First-principles data

[DFT-r2SCAN] K2Sb4S7 (space group No. 166) (remark: the magnetic order is undecided): net magnetic moment μ = 0.04 μB/atom
[HSE06 with spin-orbit coupling] GeSe (space group No. 36): calculated Eg = 1.33 eV; vs measured: GeSe (Pnma): band gap = 1.2 eV (optical)
[r²SCANh] LaSiN2F (space group No. 20): E_form = -2.17 eV/atom
[DFT-r2SCAN] La4YbSi3O13 (space group P63), (11-20) surface: γ_surf = 1.37 J/m²
[r²SCAN+rVV10] InTe (space group P63/mmc), (10-10) surface: γ_surf = 0.48 J/m²
[phonons at Γ and the response to a field (r²SCAN)] Na2GaAlSn4 (space group No. 4), temperature: 900, bands: hse06, carriers: electrons, doping: 19: static dielectric constant used in AMSET = 23.9, effective polar-optical-phonon (POP) energy = 13 meV
[DFT-HSE06] gamma-Mg2GeO4: net magnetic moment μ = 0.00 μB/atom
[r²SCAN+U] MoSb2O6 (space group No. 42): calculated minimum direct energy gap = 2.56 eV
[DFT-r2SCAN] Lu2SnC (space group No. 166): E_form = -0.71 eV/atom
[TASK] orthorhombic ZnGeN2: calculated energy difference ΔEg between the smallest direct and fundamental band gaps in TASK = 0.00 eV
[the bands' velocities (r²SCAN, with PBEsol's spin-orbit correction)] Hf2BeB3 (space group No. 69): r²SCAN intraband plasma frequency with spin-orbit coupling correction, if any = 4.67 eV
[DFT-r2SCAN] Zn3Mn3GeReN8 (space group No. 160) (remark: the magnetic order is undecided): maximum local moment m_max = 3.51 μB, μ_0M_s = 0.24 T, absolute value of the spin polarization at EF = 100 %, energy advantage of parallel spin alignment over the best alternative arrangement = -153 meV per magnetic atom
[r²SCAN+rVV10] SiTe2O8 (space group No. 4): theoretical density = 5.87 g/cm^3, decomposition energy ΔEd (compound minus competing phases) = 118 meV/atom, E_coh = 4.42 eV/atom
[Boltzmann transport with scattering in proportion to the density of states (r²SCAN's bands fitted to HSE06's, with spin-orbit coupling)] ZrIBr (space group Cm), temperature: 900, bands: hse06: S (undoped, T = 900 K, τ⁻¹ ∝ DOS) = 325 μV K⁻¹
[optB86b-vdW] NaBa2Ir (space group No. 63): cell volume per atom = 34.8 Å³/atom
[DFT-r2SCAN] Ba2HgTeO6 (space group No. 225): theoretical density = 7.65 g/cm^3, E_coh = 4.30 eV/atom